Simulation summary

Q: What does PET-MAD-S 1.6 (machine-learned potential) give for monoclinic Ca3 La1 Rh4 Sn8 [Cm]?
A: The volume is 22.5 Å³/atom.

Q: What does HSE give for hexagonal Rb1 Sc2 Se4 Tl1 [P-6m2]?
A: The volume is 26.9 Å³/atom.

Q: What does SevenNet-0 (machine-learned potential) give for rhombohedral F2 La2 O1 Se1 [R-3m] (at 16 GPa)?
A: The volume is 16.3 Å³/atom.

Task: estimate the MACE-MPA-0 (machine-learned potential) result for tetragonal S1 Zr1 [P4/nmm] (+2% uniaxial strain along [100]).
Answer: volume 18.2 Å³/atom
As measured, unstrained S1 Zr1 (P4/nmm) has a volume of 19.88 Å³/atom (diffraction).

Q: What does r2SCAN+D3(BJ) give for triclinic C7H9NO2S [P1] (at 1 GPa) (remark: doubtful: the cell isn't fully relaxed)?
A: The volume is 8.9 Å³/atom.
Measurements on C7H9NO2S (P1) at ambient pressure find a volume of 10.14 Å³/atom (295 K, diffraction).

Q: What does MACE-MPA-0 (machine-learned potential) give for cubic SrNbO3?
A: The volume is 13.6 Å³/atom.
Measurements on SrNbO3 (Pnma) find a volume of 13.07 Å³/atom (diffraction).

Q: What does GFN1-xTB (tight binding) give for monoclinic Nb2 Se3 [P2_1/m]?
A: The volume is 18.1 Å³/atom.
Experiment gives it a volume of 20.02 Å³/atom (diffraction).

Task: estimate the EAM (force field) result for monoclinic Ag4 Au5 Pd1 [P2/m].
Answer: volume 16.6 Å³/atom

Task: estimate the HSEsol result for monoclinic Ir1 Mo1 Ni1 [P2_1/m] (-1.5% biaxial strain in the (001) plane).
Answer: volume 12.8 Å³/atom

Q: What does r²SCAN give for orthorhombic Cu1 In1 Sb1 Te4 [Imma]?
A: The volume is 30.7 Å³/atom.

Q: What does GGA-PBEsol give for Ag2ClI [P3m1] (+1% uniaxial strain along [11-20])?
A: The volume is 29.5 Å³/atom.

Task: estimate the HSE result for NaLi2Rh3Te6 [R-3].
Answer: volume 23.1 Å³/atom

Q: What does rev-vdW-DF2 give for monoclinic Ag1 Cu1 Se6 [C2/m] (+2% biaxial strain in the (100) plane)?
A: The volume is 24.7 Å³/atom.

Task: estimate the r²SCAN result for InAl2BP4 [Imm2].
Answer: volume 19.7 Å³/atom

Q: What does GFN1-xTB (tight binding) give for rhombohedral C6 Si5 Sn1 [R3]?
A: The volume is 11.6 Å³/atom.

Task: estimate the r²SCAN result for cubic Co1 Hf1 Mn1 Rh1 [F-43m] (-0.5% uniaxial strain along [001]).
Answer: volume 14.8 Å³/atom